Calculations on CaNi4O8 [R-3m] with PBEsol yield a net moment of 0.1 μB per atom. Calculations on Nb<sub>2</sub>Al<sub>3</sub>Co<sub>3</sub> [P-4m2] with PBEsol (remark: doubtful) yield a net moment of 0.2 μB per atom. With PBEsol, we obtain for lanthanum manganese oxide (LaMnO<sub>3</sub>) [Pnma] (+0.8% biaxial strain in the (001) plane) a net moment of 0.8 μB per atom. With PBE, we obtain for Co3Pt3PdZn [P4mm] a net moment of 0.8 μB per atom. With r2SCAN, we obtain for GdLuO3 [P3m1] (on the lattice of LaLuO3) a net moment of 1.4 μB per atom. Calculations on face-centered cubic nickel (spins ferromagnetic) with AM05 yield a net moment of 0.7 μB per atom. In experiments on Ni (fcc, Fm-3m), the saturation moment per atom is 0.62 μB. Calculations on Ca2MnVO6 [P4/mmm] with PBE yield a net moment of 0.3 μB per atom. Calculations on an ultrathin sheet of Zr<sub>2</sub>VSe<sub>6</sub> with BLYP yield a net moment of 0.1 μB per atom. With PBEsol, we obtain for CeO [R3m] (at 3 GPa) (remark: not the ground state) a net moment of 0.1 μB per atom. Calculations on RbBaMnO<sub>3</sub> [Cmce] with r2SCAN yield a net moment of 0.7 μB per atom. Calculations on MnNiCl4 [Cmmm] with PBE yield a net moment of 0.5 μB per atom. Calculations on spinel mercury thiochromite with PBEsol yield a net moment of 0.9 μB per atom. Experiment gives HgCr2S4 (Fd-3m) a saturation moment per atom of 0.8571 μB (2 K, SQUID magnetometry). With PBEsol, we obtain for LaMn<sub>3</sub>Si<sub>2</sub> [P6/mmm] a net moment of 0.9 μB per atom. With PBEsol, we obtain for Co<sub>3</sub>Zn<sub>3</sub>As<sub>2</sub> [Pmm2] (on the lattice of Pt3Zn3As2) a net moment of 0.3 μB per atom. With PBEsol, we obtain for Ba2In2MnO6 [I4/mmm] a net moment of 0.4 μB per atom. Calculations on SrPbRu<sub>2</sub>O<sub>6</sub> [I-42m] with WC yield a net moment of 0.3 μB per atom. With BLYP, we obtain for MgMnO2 [C2/m] (on the lattice of CdMnO2) a net moment of 0.0 μB per atom. With revPBE, we obtain for FeMgO<sub>2</sub> [C2/m] (remark: not the ground state) a net moment of 0.0 μB per atom. With rev-vdW-DF2, we obtain for MgFeO3 [R-3] a net moment of 0.4 μB per atom. With r2SCAN, we obtain for W2Fe4O9 [P-3c1] a net moment of 0.9 μB per atom. With PBE+U, we obtain for Na<sub>6</sub>Ni<sub>5</sub>Ag<sub>2</sub>O<sub>10</sub> [Cm] a net moment of 0.3 μB per atom. With r2SCAN, we obtain for manganese monotelluride (MnTe) [Fm-3m] a net moment of 2.5 μB per atom. With LDA, we obtain for Mn6PtNi [P4/mmm] a net moment of 0.2 μB per atom. With RPBE, we obtain for HfRuN<sub>2</sub> [P4/mmm] a net moment of 0.1 μB per atom. With PBE, we obtain for BaMn<sub>2</sub>Sb<sub>2</sub> [I4/mmm] (+2.4% uniaxial strain along [110], other dimensions held) (remark: not the ground state) a net moment of 1.5 μB per atom. Calculations on BaMn2Bi2 [I4/mmm] (+2.4% biaxial strain in the (100) plane) with LDA yield a net moment of 0.0 μB per atom. With PBEsol, we obtain for CoNiSn<sub>2</sub> [Pmm2] a net moment of 0.1 μB per atom. With r2SCAN, we obtain for PdNi<sub>2</sub> [Immm] a net moment of 0.6 μB per atom. With r2SCAN, we obtain for AgFeS<sub>2</sub>O<sub>8</sub> [C2/m] a net moment of 0.0 μB per atom. With PW91, we obtain for TiAg [Pm-3m] a net moment of 0.5 μB per atom. With rev-vdW-DF2, we obtain for MoVSe4 [P-6m2] a net moment of 0.1 μB per atom. With PBE+U, we obtain for Li<sub>4</sub>TaFe<sub>3</sub>O<sub>8</sub> [P2] a net moment of 0.3 μB per atom.